Computed values

| crystal | space group | system | theory | remark | highest Γ-point phonon frequency [cm⁻¹] | lab value |
|---|---|---|---|---|---|---|
| orthorhombic Bi<sub>2</sub>O<sub>6</sub>W | Aea2 | ε_[010] = -2.25%, uniaxial | r2SCAN meta-GGA | without LO-TO splitting | 988 | unstrained Bi2O6W (orthorhombic Aurivillius, Pca21): highest zone-centre phonon = 816 cm⁻¹ (powder, 300 K, Raman) |
| tetragonal AgAlCu<sub>2</sub> | P4mm | - | DFT (PBEsol) | without LO-TO splitting | 278 | - |
| CsKLiP | R3m | - | DFT (PBEsol) | without LO-TO splitting | 296 | - |
| rhombohedral CdSe<sub>2</sub>Te<sub>2</sub>Zn<sub>3</sub> | R3m | uniaxial [11-20] strain of +2.25%, laterally clamped | Stillinger-Weber (force field) | without LO-TO splitting | 303 | - |
| trigonal S<sub>7</sub>SeTi<sub>3</sub>Zr | P3m1 | fixed ZrSn<sub>3</sub>S<sub>7</sub>Se cell | r²SCAN+rVV10 | without LO-TO splitting | 343 | - |
| LaSc5Al4 | P4/mmm | - | PET-OMat-S (machine-learned potential) | without LO-TO splitting | 277 | - |
| monoclinic CdPb<sub>2</sub>Se<sub>4</sub>Sn | P2/m | - | DFT (PBEsol) | without LO-TO splitting | 148 | - |
| orthorhombic CoIrMo<sub>2</sub>Ru<sub>2</sub>Si<sub>6</sub> | Fmm2 | under +3.6% shear between [010] and [001] | PET-OMAD-S (machine-learned potential) | without LO-TO splitting | 380 | - |
| Pd3Cd | Pm-3m | - | HSE06 hybrid DFT | without LO-TO splitting | 196 | - |
| monoclinic AsSi | - | P = 1.5 GPa | rVV10 | without LO-TO splitting | 497 | - |
| Ga5Al2As4Sb3 | R3m | -1.5% biaxial strain in the (10-10) plane | DFT (PBEsol) | without LO-TO splitting | 370 | - |
| tetragonal Cu<sub>2</sub>FeGa<sub>4</sub> | I4/mmm | - | HSE06 hybrid DFT | without LO-TO splitting | 295 | - |
| rhombohedral MnO<sub>3</sub>Si | R-3 | - | HISS | without LO-TO splitting | 831 | - |
| orthorhombic BiLiRb<sub>2</sub> | Cmcm | - | r2SCAN meta-GGA | without LO-TO splitting | 412 | - |
| tetragonal Al<sub>2</sub>WZn | I4/mmm | - | HSE06 hybrid DFT | without LO-TO splitting | 395 | - |
| cubic GaNbO<sub>4</sub> | F-43m | - | r2SCAN meta-GGA | without LO-TO splitting | 1031 | - |
| tetragonal GeTaTi | I4/mmm | - | HSE06 hybrid DFT | without LO-TO splitting | 410 | - |
| Au8SF6 | R-3 | - | PET-MAD-S 1.6 (machine-learned potential) | without LO-TO splitting | 377 | - |
| monoclinic Cs<sub>4</sub>Pt<sub>2</sub>S<sub>2</sub>SeTe | Cm | - | DFT (PBEsol) | without LO-TO splitting | 310 | - |
| BaLuO6Cl | P312 | - | r2SCAN meta-GGA | without LO-TO splitting | 683 | - |
| tetragonal AgO<sub>4</sub>PZn | I-4 | under biaxial strain of +1.6% in the (001) plane | r2SCAN meta-GGA | without LO-TO splitting | 1017 | - |
| monoclinic Mg<sub>2</sub>N<sub>2</sub>Ni | C2/m | under biaxial strain of +3% in the (001) plane, other dimensions fixed | r2SCAN meta-GGA | without LO-TO splitting | 725 | - |
| In2GaAl2Sb5 | R3m | at 2 GPa | DFT (PBEsol) | without LO-TO splitting | 327 | - |
| trigonal Co<sub>3</sub>Ni<sub>2</sub>Ru | P3m1 | - | PET-OMat-S (machine-learned potential) | without LO-TO splitting | 284 | - |
| DyCoSi | P4/nmm | - | PET-OMat-S (machine-learned potential) | without LO-TO splitting | 360 | - |
| LuMo5 | P4/mmm | - | DFT (PBEsol) | without LO-TO splitting | 262 | - |
| tetragonal N<sub>4</sub>SiSnZn<sub>2</sub> | I-4 | - | r2SCAN meta-GGA | without LO-TO splitting | 798 | - |
| Ca6SSe3Te2 | C2/m | - | PET-OMAD-S (machine-learned potential) | without LO-TO splitting | 248 | - |
| tetragonal Al<sub>2</sub>Ru | I4/mmm | ε_[001] = +2.25%, uniaxial | r2SCAN meta-GGA | without LO-TO splitting | 443 | - |
| cubic PPtSc | F-43m | - | DFT (PBEsol) | without LO-TO splitting | 279 | - |
| V2W3C5 | Amm2 | - | DFT (PBEsol) | without LO-TO splitting | 684 | - |
| cubic Ag<sub>3</sub>Pt | Pm-3m | ε_[111] = +3%, uniaxial | DFT (PBEsol) | without LO-TO splitting | 188 | - |